DFT results

| compound | symmetry | functional | result | expt. |
|---|---|---|---|---|
| TlCuSe | P4/nmm | r²SCAN | calculated energy band gap 0.21 eV | TlCuSe (P4/nmm): band gap = 0.56 eV (polycrystal, doped, Arrhenius fit of Hall carrier density) |
| YbClF | P4/nmm | HSE | calculated energy band gap 3.24 eV | - |
| Zr6RhBi2 | P-62m | phonons alone in r2SCAN, at 300 K | electron MFP at 300 K from r²SCAN 3.6 nm | - |
| Zn4In3N5F2 | I-4m2 | r²SCAN | minimum direct band gap in r2SCAN (starting point of the model) 0.65 eV | - |
| AgHg2Te2I | Cm | HSE06 with spin-orbit coupling | valence-band-edge valley splitting calculated with HSE06 0.000 meV; Eg^dir − Eg (HSE06+SOC) 0.00 eV | - |
| BaPdBi | P63/mmc | r2SCAN+rVV10 | volume per atom 31.2 A^3/atom | - |
| Pa2CO2 | P-3m1 | r²SCAN | volume per atom 14.7 A^3/atom | - |
| Zn2ScSbO6 | R3 | G0W0 from r2SCAN (with r2SCAN's spin-orbit coupling added) | calculated lowest direct energy gap at the G0W0 level including spin–orbit interaction 4.97 eV; calculated energy of the minimum direct gap above Eg in G₀W₀ with SO coupling 0.02 eV | - |